{"compound": "MgRa₂F₆", "space_group": "#225", "method": "r2SCAN, of the electrons alone, at long wavelengths", "refractive index": 1.560, "birefringence": 0.000}
{"compound": "Ba3B2N4", "space_group": "Pnna", "method": "r2SCAN, of the electrons alone, at long wavelengths", "refractive index": 2.693, "birefringence": 0.069}
{"compound": "AlSr₂HO₃", "space_group": "#107", "method": "r2SCAN, of the electrons alone, at long wavelengths", "refractive index": 1.880, "birefringence": 0.022}
{"compound": "Pb₂Si₃O₈", "space_group": "#217", "method": "r2SCAN, of the electrons alone, at long wavelengths", "refractive index": 1.805, "birefringence": 0.000}
{"compound": "In₂Ca₃N₄", "space_group": "#15", "method": "r2SCAN, of the electrons alone, at long wavelengths", "refractive index": 2.543, "birefringence": 0.124}
{"compound": "AlScO₃", "space_group": "#160", "method": "r2SCAN, of the electrons alone, at long wavelengths", "refractive index": 1.938, "birefringence": 0.107}
{"compound": "delafossite AgScO2", "space_group": "R-3m", "method": "r2SCAN, of the electrons alone, at long wavelengths", "refractive index": 2.318, "birefringence": 0.090}
{"compound": "NaN₃", "space_group": "#127", "experiment": "NaN3 (R-3m): refractive index = 1.38 (in the basal plane), size of the birefringence = 0.36 (at 589 nm)", "method": "r2SCAN, of the electrons alone, at long wavelengths", "refractive index": 1.587, "birefringence": 0.270}
{"compound": "Li₂CN₂", "space_group": "#139", "method": "r2SCAN, of the electrons alone, at long wavelengths", "refractive index": 1.620, "birefringence": 0.414}
{"compound": "MgAs₂P₂", "space_group": "#14", "method": "r2SCAN, of the electrons alone, at long wavelengths", "refractive index": 3.170, "birefringence": 0.328}
{"compound": "perovskite KMgF3", "space_group": "Pm-3m", "experiment": "refractive index = 1.404 (powder, at 589 nm, grain immersion)", "method": "r2SCAN, of the electrons alone, at long wavelengths", "refractive index": 1.420, "birefringence": 0.000}
{"compound": "cubic double perovskite NbYBa₂O₆", "method": "r2SCAN, of the electrons alone, at long wavelengths", "refractive index": 2.100, "birefringence": 0.000}